## L12 Ni3Fe [Pm-3m], (111) surface, 6.0 Å film
PBEsol results
net spin moment: 1.26 μB/atom

## cubic Mg₂CeLa [Fm-3m, no. 225], (110)-oriented surface, 5.4 Å film
LDA results
remark: doubtful
net spin moment: 0.17 μB/atom

## monoclinic MnP₂SnS₆ [C2, no. 5], 2D sheet, 1 layer
LDA results
net spin moment: 0.50 μB/atom

## O3-type sodium chromium disulfide, (11-20)-oriented surface, 7.1 Å film
PBE results
net spin moment: 0.75 μB/atom

## orthorhombic Nb₂WVO₈ [Cmm2, no. 35], (010)-oriented surface, 3.4 Å film
r2SCAN results
remark: not the ground state
net spin moment: 0.16 μB/atom

## orthorhombic FeNiB [Fmmm, no. 69], (110)-oriented surface, 5.3 Å film
PBEsol results
net spin moment: 0.78 μB/atom

## TiCo [Pm-3m]
PBEsol results
remark: doubtful
net spin moment: 0.00 μB/atom

## monoclinic nickel phosphorus trisulfide (NiPS₃) [C2/m, no. 12], 2D sheet, 1 layer
PBE+D3(BJ) results
remark: not the ground state
net spin moment: 0.39 μB/atom

## trigonal VPBr [P3m1, no. 156], 2D sheet, 2 layers
PBE+D3(BJ) results
net spin moment: 0.33 μB/atom

## CaFe2P2 [I4/mmm], (100) surface, 7.6 Å film
PBEsol results
net spin moment: 0.13 μB/atom

## L12 Ni₃Pd
PBE results
net spin moment: 0.62 μB/atom
lab value: Ni0.75Pd0.25 (alloy, Fm-3m): saturation moment per atom = 0.59 μB

## rhombohedral CeLaTeI₂ [R3m, no. 160]
LDA results
net spin moment: 0.22 μB/atom

## tetragonal diiron boride (Fe₂B) [I4/mcm, no. 140], (101)-oriented surface, 8.0 Å film
PBE results
net spin moment: 1.36 μB/atom

## FeVO3 [R3c]
HSE03 results
net spin moment: 1.40 μB/atom
lab value: FeVO3 (phase not stated): saturation moment per atom = 0.03 μB (4.2 K, at 11 kG, weak net moment, vibrating coil magnetometer)

## Gd2O2Se [P-3m1], (11-20) surface, 3.9 Å film
PBEsol results
net spin moment: 2.80 μB/atom

## tetragonal Fe₂CoPd [P4/mmm, no. 123]
PBEsol results
net spin moment: 1.89 μB/atom

## trigonal EuCd₂As₂ [P-3m1, no. 164], (0001)-oriented surface, 21.8 Å film
PBE results
net spin moment: 1.39 μB/atom

## H2CuSO5 [P-1], sheet, 1 layer
LDA+U results
net spin moment: 0.11 μB/atom

## TaFe [Pm-3m]
LDA results
net spin moment: 0.41 μB/atom

## tetragonal TiAu₂ [I4/mmm, no. 139], (110)-oriented surface, 9.7 Å film
PBEsol results
net spin moment: 0.00 μB/atom

## orthorhombic Ir₅CoAl₆ [Cmmm, no. 65]
LDA results
net spin moment: 0.01 μB/atom

## rhombohedral PdNi [R-3m, no. 166], (10-10)-oriented surface, 4.6 Å film
vdW-DF2 results
net spin moment: 0.55 μB/atom

## NiCu, thin (001)-oriented layer, about 8 Å thick ({311} on the underlying cubic axes), with Ag for the outermost Cu
LDA results
net spin moment: 0.12 μB/atom

## Co2AlFe [P4/mmm]
LDA results
net spin moment: 1.15 μB/atom
lab value: Co2AlFe (L2_1 Heusler, partly disordered, Fm-3m): saturation moment per atom = 1.323 μB (SQUID magnetometry)

## ThCr2Si2-type LaCo₂P₂
PBE results
net spin moment: 0.18 μB/atom
lab value: net moment = 0.184 μB/atom (at 2 K, from Arrott plots of the magnetisation, on a single crystal)

## M'-type dysprosium tantalate
PBEsol+U results
remark: not the ground state
net spin moment: 0.83 μB/atom

## indium nitride (InN), thin (110)-oriented layer, about 8 Å thick, with Ti for the outermost In
PBEsol results
net spin moment: 0.09 μB/atom

## BeCoNiGe [F-43m], (110) surface, 5.8 Å film
PBE results
net spin moment: 0.00 μB/atom

## NiCoAl [F-43m], (110) surface, 5.8 Å film
PBE results
net spin moment: 0.53 μB/atom

## Heusler Co₂MnSi [Fm-3m, no. 225]
r2SCAN results
net spin moment: 1.25 μB/atom
lab value: saturation moment per atom = 1.242 μB (L2_1 Heusler, 5 K, SQUID magnetometry)

## tetragonal RuFe₂Ni [P4/mmm, no. 123]
PBEsol results
net spin moment: 1.28 μB/atom

## orthorhombic TiFe₃Co₂ [Cmmm, no. 65], (100)-oriented surface, 8.0 Å film
PBEsol results
remark: doubtful
net spin moment: 1.60 μB/atom